{"compound": "PbGeO₂", "space_group": "Cm", "method": "rev-vdW-DF2", "enthalpy of formation [eV per atom]": -1.18}
{"compound": "Ti5C2N3", "space_group": "I4/mmm", "system": "+0.5% biaxial strain in the (110) plane", "method": "PET-MAD-S 1.6 (machine-learned potential)", "average volume per atom [Å³ per atom]": 9.9}
{"compound": "In2PSb", "space_group": "R3m", "method": "DFT (PBE)", "remark": "doubtful", "density of states within about 0.2 eV of the Fermi energy [states/eV per atom]": 0.042}
{"compound": "Cu", "space_group": "Fm-3m", "method": "DFT (PBE)", "average volume per atom [Å³ per atom]": 12.1, "experiment": "volume 11.81 Å³/atom (diffraction)"}